First-principles data

compound & symmetry & method & result & experimental value \\
\hline
Li2CaPaSe4 & I-4m2 & r2SCAN & electron density of states mass 1.0 m_e; effective density of conduction states at 300 K 2.6e+19 per cm³; distance to the next conduction band of its spin 0.08 eV; hole density of states mass 27 m_e; effective density of valence states at 300 K 3.6e+21 per cm³; distance to the next valence band of its spin 0.00 eV & - \\
RbScP2S7 & C2 & r2SCAN+rVV10 & electron density of states mass 1.6 m_e; effective density of conduction states at 300 K 5.2e+19 per cm³; distance to the next conduction band 0.39 eV; hole mass 2.2 m_e; hole density of states mass 2.6 m_e; effective density of valence states at 300 K 1.1e+20 per cm³ & - \\
Cs$_2$Na$_2$ThSe$_4$ & C2/m, no. 12 & r2SCAN+rVV10 & electron density of states mass 1.9 m_e; effective density of conduction states at 300 K 6.5e+19 per cm³; distance to the next conduction band 0.75 eV; hole mass 2.3 m_e; hole density of states mass 3.6 m_e; effective density of valence states at 300 K 1.7e+20 per cm³ & - \\
Rb2WF6 & P-3m1 & r2SCAN+U & electron density of states mass 5.9 m_e; effective density of conduction states at 300 K 3.6e+20 per cm³; distance to the next conduction band of its spin 2.15 eV; distance to the conduction bottom of the other spin 0.88 eV; hole mass 16 m_e; hole density of states mass 12 m_e & - \\
K$_6$Cd$_2$O$_5$ & Cm, no. 8 & r2SCAN & electron density of states mass 0.52 m_e; effective density of conduction states at 300 K 9.3e+18 per cm³; distance to the next conduction band 1.49 eV; hole mass 22 m_e; hole density of states mass 18 m_e; effective density of valence states at 300 K 1.9e+21 per cm³ & - \\
InSb3Se6 & P21/m & r2SCAN+rVV10 & electron density of states mass 0.44 m_e; effective density of conduction states at 300 K 7.3e+18 per cm³; distance to the next conduction band 0.14 eV; hole mass 0.45 m_e; hole density of states mass 0.69 m_e; effective density of valence states at 300 K 1.4e+19 per cm³ & - \\
wurtzite InP & P63mc & r2SCAN+rVV10 & electron density of states mass 0.087 m_e; effective density of conduction states at 300 K 6.4e+17 per cm³; distance to the next conduction band 0.35 eV; hole mass 0.70 m_e; hole density of states mass 1.1 m_e; effective density of valence states at 300 K 2.9e+19 per cm³ & InP (P63mc): hole mass = 0.25 m_e (nanostructure, in the basal plane, magneto-photoluminescence up to 29 T) \\
LiMnOsO$_6$ & C2, no. 5 & r2SCAN & electron density of states mass 9.3 m_e; effective density of conduction states at 300 K 7.2e+20 per cm³; distance to the next conduction band of its spin 0.12 eV; hole mass 7.1 m_e; hole density of states mass 8.6 m_e; effective density of valence states at 300 K 6.4e+20 per cm³ & - \\
potassium hexafluoroarsenate (KAsF$_6$) & R$\bar{3}$, no. 148 & r2SCAN & electron density of states mass 0.91 m_e; effective density of conduction states at 300 K 2.2e+19 per cm³; distance to the next conduction band 4.69 eV; hole mass 12 m_e; hole density of states mass 11 m_e; effective density of valence states at 300 K 8.6e+20 per cm³ & - \\
CaMg$_{14}$TiO$_{16}$ & P4/mmm, no. 123 & r2SCAN+U & electron density of states mass 0.37 m_e; effective density of conduction states at 300 K 5.5e+18 per cm³; distance to the next conduction band of its spin 0.51 eV; hole mass 48 m_e; hole density of states mass 17 m_e; effective density of valence states at 300 K 1.7e+21 per cm³ & - \\
FeInO$_3$ & R$\bar{3}$, no. 148 & r2SCAN+U & electron density of states mass 12 m_e; effective density of conduction states at 300 K 1e+21 per cm³; distance to the next conduction band of its spin 0.06 eV; hole mass 4.6 m_e; hole density of states mass 13 m_e; effective density of valence states at 300 K 1.2e+21 per cm³ & - \\
C$_{13}$H$_9$Cl$_2$N$_5$OS$_2$ & P$\bar{1}$, no. 2 & r2SCAN+rVV10 & electron density of states mass 8.4 m_e; effective density of conduction states at 300 K 6.1e+20 per cm³; distance to the next conduction band 0.19 eV; hole mass 33 m_e; hole density of states mass 11 m_e; effective density of valence states at 300 K 8.9e+20 per cm³ & - \\
MgGeB2O6 & C2/c & r2SCAN & electron density of states mass 0.55 m_e; effective density of conduction states at 300 K 1e+19 per cm³; distance to the next conduction band 1.40 eV; hole mass 2.7 m_e; hole density of states mass 3.1 m_e; effective density of valence states at 300 K 1.3e+20 per cm³ & - \\
magnesium selenide (MgSe) & R3m, no. 160 & r2SCAN+rVV10 & electron density of states mass 0.22 m_e; effective density of conduction states at 300 K 2.5e+18 per cm³; distance to the next conduction band 1.36 eV; hole mass 1.6 m_e; hole density of states mass 2.3 m_e; effective density of valence states at 300 K 8.9e+19 per cm³ & - \\
CsTlO & C2/m, no. 12 & r2SCAN+rVV10 & electron density of states mass 0.65 m_e; effective density of conduction states at 300 K 1.3e+19 per cm³; distance to the next conduction band 1.05 eV; hole mass 1.5 m_e; hole density of states mass 4.6 m_e; effective density of valence states at 300 K 2.5e+20 per cm³ & - \\
RbPd2Se3 & P-3m1 & r2SCAN+rVV10 & electron density of states mass 2.8 m_e; effective density of conduction states at 300 K 1.2e+20 per cm³; distance to the next conduction band 0.45 eV; hole mass 1.2 m_e; hole density of states mass 4.9 m_e; effective density of valence states at 300 K 2.7e+20 per cm³ & - \\
C$_{17}$H$_{18}$O$_4$ & Cc, no. 9 & r2SCAN+rVV10 & electron density of states mass 4.9 m_e; effective density of conduction states at 300 K 2.7e+20 per cm³; distance to the next conduction band 0.00 eV; hole mass 5.1 m_e; hole density of states mass 4.5 m_e; effective density of valence states at 300 K 2.4e+20 per cm³ & - \\
BiCuS$_3$ & Pnma, no. 62 & r2SCAN & electron density of states mass 2.4 m_e; effective density of conduction states at 300 K 9.5e+19 per cm³; distance to the next conduction band 0.00 eV; hole mass 0.21 m_e; hole density of states mass 0.22 m_e; effective density of valence states at 300 K 2.6e+18 per cm³ & - \\
NpV$_2$O$_6$ & C2/m, no. 12 & r2SCAN+U & electron density of states mass 8.4 m_e; effective density of conduction states at 300 K 6.1e+20 per cm³; distance to the next conduction band of its spin 0.03 eV; distance to the conduction bottom of the other spin 0.90 eV; hole mass 3.5 m_e; hole density of states mass 3.3 m_e & - \\
C$_{11}$H$_{12}$OS$_2$ & P$\bar{1}$, no. 2 & r2SCAN+rVV10 & electron density of states mass 13 m_e; effective density of conduction states at 300 K 1.2e+21 per cm³; distance to the next conduction band 0.10 eV; hole mass 7.3 m_e; hole density of states mass 7.1 m_e; effective density of valence states at 300 K 4.7e+20 per cm³ & - \\
KNiPO4 & Pna21 & r2SCAN+U & electron density of states mass 21 m_e; effective density of conduction states at 300 K 2.4e+21 per cm³; distance to the next conduction band of its spin 0.00 eV; hole mass 11 m_e; hole density of states mass 7.6 m_e; effective density of valence states at 300 K 5.2e+20 per cm³ & - \\
Mg(SCN)$_2$·4H$_2$O & P2$_1$/c, no. 14 & r2SCAN+rVV10 & electron density of states mass 0.82 m_e; effective density of conduction states at 300 K 1.9e+19 per cm³; distance to the next conduction band 0.36 eV; hole mass 4.1 m_e; hole density of states mass 4.9 m_e; effective density of valence states at 300 K 2.7e+20 per cm³ & - \\
BiAsSe$_3$ & P2$_1$/m, no. 11 & r2SCAN+rVV10 & electron density of states mass 0.48 m_e; effective density of conduction states at 300 K 8.2e+18 per cm³; distance to the next conduction band 0.43 eV; hole mass 0.36 m_e; hole density of states mass 0.58 m_e; effective density of valence states at 300 K 1.1e+19 per cm³ & - \\
CuInZrS$_3$ & Cmcm, no. 63 & r2SCAN & electron density of states mass 1.3 m_e; effective density of conduction states at 300 K 3.5e+19 per cm³; distance to the next conduction band 0.01 eV; hole mass 0.52 m_e; hole density of states mass 0.75 m_e; effective density of valence states at 300 K 1.6e+19 per cm³ & - \\
Rb$_2$PbSnO$_4$ & Pmn2$_1$, no. 31 & r2SCAN & electron density of states mass 1.3 m_e; effective density of conduction states at 300 K 3.7e+19 per cm³; distance to the next conduction band 0.00 eV; hole mass 1.0 m_e; hole density of states mass 8.9 m_e; effective density of valence states at 300 K 6.7e+20 per cm³ & - \\
C$_{14}$H$_{12}$CdO$_7$ & Ima2, no. 46 & r2SCAN+rVV10 & electron density of states mass 10 m_e; effective density of conduction states at 300 K 8e+20 per cm³; distance to the next conduction band 0.00 eV; hole mass 35 m_e; hole density of states mass 19 m_e; effective density of valence states at 300 K 2e+21 per cm³ & - \\
Ba$_2$YScS$_5$ & Cmc2$_1$, no. 36 & r2SCAN+rVV10 & electron density of states mass 0.59 m_e; effective density of conduction states at 300 K 1.1e+19 per cm³; distance to the next conduction band 0.66 eV; hole mass 0.89 m_e; hole density of states mass 1.0 m_e; effective density of valence states at 300 K 2.6e+19 per cm³ & - \\
C$_{15}$H$_{18}$Cl$_2$O$_3$ & P$\bar{1}$, no. 2 & r2SCAN+rVV10 & electron density of states mass 4.6 m_e; effective density of conduction states at 300 K 2.5e+20 per cm³; distance to the next conduction band 0.02 eV; hole mass 13 m_e; hole density of states mass 10 m_e; effective density of valence states at 300 K 8.1e+20 per cm³ & - \\
magnesium hexafluorogermanate (MgGeF$_6$) & R$\bar{3}$, no. 148 & r2SCAN & electron density of states mass 0.65 m_e; effective density of conduction states at 300 K 1.3e+19 per cm³; distance to the next conduction band 4.98 eV; hole mass 13 m_e; hole density of states mass 24 m_e; effective density of valence states at 300 K 2.9e+21 per cm³ & - \\
Cs$_2$CaTe$_2$ & Ibam, no. 72 & r2SCAN+rVV10 & electron density of states mass 0.31 m_e; effective density of conduction states at 300 K 4.4e+18 per cm³; distance to the next conduction band 0.50 eV; hole mass 1.3 m_e; hole density of states mass 1.4 m_e; effective density of valence states at 300 K 4.2e+19 per cm³ & - \\
Sr$_3$GeSe$_4$ & Pmm2, no. 25 & r2SCAN+rVV10 & electron density of states mass 1.3 m_e; effective density of conduction states at 300 K 3.7e+19 per cm³; distance to the next conduction band 1.54 eV; hole mass 0.66 m_e; hole density of states mass 2.0 m_e; effective density of valence states at 300 K 6.9e+19 per cm³ & - \\
K$_2$CeScTe$_4$ & P2/m, no. 10 & r2SCAN+rVV10 & electron density of states mass 1.4 m_e; effective density of conduction states at 300 K 4.1e+19 per cm³; distance to the next conduction band of its spin 0.05 eV; hole density of states mass 26 m_e; effective density of valence states at 300 K 3.2e+21 per cm³; distance to the next valence band of its spin 0.71 eV & - \\